DFT results

Compound	Space group	System	expt.	Theory	Remark	Result
SiGe2C	P3m1, no. 156	-	-	PET-MAD-S 1.6 (machine-learned potential)	doubtful: it includes the strain energy of another functional's geometry	E_f 0.77 eV/atom
wurtzite SiGe	P63mc	+2.4% biaxial strain in the (0001) plane	-	MACE-MPA-0 (machine-learned potential)	-	energy relative to the unstrained structure 13.01 meV per atom; ⟨σ∥⟩ (tension positive) 3.779 GPa
LiAlPtSn	F-43m	-	-	MACE-MPA-0 (machine-learned potential)	-	softest optical mode frequency at q = 0 (negative if unstable) 90.79 cm⁻¹
Be2YN2Cl	P-6m2	-	-	r²SCAN	-	CBM effective mass 1.11 m0
Cs2AgScCl6 (cesium silver scandium chloride)	P4/mmm, no. 123	-	-	PET-MAD-S 1.6 (machine-learned potential)	-	K0 22 GPa
SrPbTi2S6	P4/mmm	-	-	rSCAN	-	calculated energy gap 0.00 eV
NiAs2	Pa-3	on the lattice of PtAs2	-	GGA-PBE	-	isotropic Poisson ratio (VRH) 0.214; longitudinal acoustic velocity (polycrystalline average) 4.179 km s⁻¹; transverse sound velocity vt of the polycrystalline aggregate 2.520 km s⁻¹; ΘD (elastic) 313.4 K
Au2HgSnSe4 (gold mercury tin selenide)	I-42m, no. 121	-	-	vdW-DF-C09	-	cell volume per atom 27.8 Å³/atom
Si8C7Ge	Pm, no. 6	uniaxial strain ε = +1.2% along [001]	-	r²SCAN	-	cell volume per atom 11.5 Å³/atom
MgZn2O3 (magnesium zinc oxide)	Imm2, no. 44	-	-	PET-MAD-S 1.6 (machine-learned potential)	-	cell volume per atom 11.8 Å³/atom
CsAgO	I4/mmm	at 2 GPa	-	HSE06@PBE	-	calculated minimum direct band gap 2.833 eV
Si3GeP4SeO	P1, no. 1	-	-	MACE-MPA-0 (machine-learned potential)	-	K0 45 GPa
Cu2InGaO4 (copper indium gallium oxide)	P-3m1, no. 164	+1.2% (0001) biaxial strain	-	GGA-PBE	-	lattice strain Δd/d0 of the (0001) planes -0.620 %
NaNbS2 (sodium niobium sulfide)	P63/mmc, no. 194	-	-	r²SCAN	-	calculated minimum direct band gap 1.524 eV
InGaAsP	I212121	-	-	GGA-PBEsol	-	cell volume per atom 23.9 Å³/atom
NbNiC (niobium nickel carbide)	Pmma, no. 51	-	-	GGA-PBE	-	unit-cell edge length a 9.797 Å; lattice constant b 3.102 Å; unit cell dimension c 6.456 Å
TaSbSe5	Cmcm, no. 63	-	-	GGA-PBEsol	-	E_f 0.07 eV/atom
Ga3Al2As4Sb	R3m	+1.6% biaxial strain in the (0001) plane	-	PET-MAD-S 1.6 (machine-learned potential)	-	energy relative to the unstrained structure 5.061 meV per atom; ⟨σ∥⟩ (tension positive) 2.068 GPa
ZrHgCO	P3m1, no. 156	-	-	GGA-PBEsol	-	cell volume per atom 17.0 Å³/atom
La2ScYO6 (lanthanum scandium yttrium oxide)	P21/c, no. 14	-	-	MACE-MPA-0 (machine-learned potential)	-	G_VRH 66.51 GPa; isotropic Young's modulus in the Voigt–Reuss–Hill (VRH) scheme 173.2 GPa
RuNbO4 (ruthenium niobium oxide)	Cmmm, no. 65	-	-	GGA-PBEsol	-	mass density 6.471 g/cc; average distance from each atom to its closest neighbor 1.996 Å; unit-cell edge length a 6.491 Å; lattice constant b 6.594 Å; unit cell dimension c 3.093 Å; Ru-site bond length averaged over the 6 nearest neighbours 1.996 Å
W2Se3Te	Pmc21, no. 26	-	-	PET-OMat-S+D3(BJ) (machine-learned potential)	-	K0 53 GPa
copper monoxide	Fm-3m, no. 225	-	-	GGA-PBEsol	-	K0 207 GPa
Ga2La2P2SbAs	Pmm2, no. 25	-	-	SevenNet-0 (machine-learned potential)	-	cell volume per atom 30.6 Å³/atom
PdPtSe2 (palladium platinum selenide)	R3m, no. 160	-	-	optB88-vdW	-	E_f -0.17 eV/atom
WV2S6 (tungsten vanadium sulfide)	-	atomically thin sheet	-	GGA-PBE	-	calculated energy gap 0.00 eV
Sr2GaTaO6	I4/m	+1% biaxial strain in the (001) plane	-	GGA-PBE	-	calculated energy gap 4.03 eV
TaCo3 intermetallic	Pm-3m, no. 221	in the TaRu3 lattice	-	GGA-PBE	-	average distance from each atom to its closest neighbor 2.756 Å; Co-site bond length averaged over the 12 nearest neighbours 2.756 Å
B1 aluminium arsenide	-	-	AlAs (F-43m): volume = 22.67 Å³/atom (diffraction)	optB88-vdW	-	cell volume per atom 19.0 Å³/atom
TeI2	P42/mnm	-	-	r2SCAN+D3(BJ)	-	hole effective mass (harmonic mean over directions) 0.852 m0
AlGaP2	P-4m2	-2.25% uniaxial strain along [110], other dimensions held	-	GGA-PBE	-	average distance from each atom to its closest neighbor 2.366 Å; shortest bond length from Al to its first coordination sphere 2.364 Å; longest Al–X distance (X = first-shell neighbor) 2.364 Å
WSiC2	P63mc, no. 186	biaxially strained by -3% in the (11-20) plane, cell otherwise fixed	-	GGA-PBE	-	density of states N(E) averaged over approximately EF ± 0.2 eV 0.437 states/eV per atom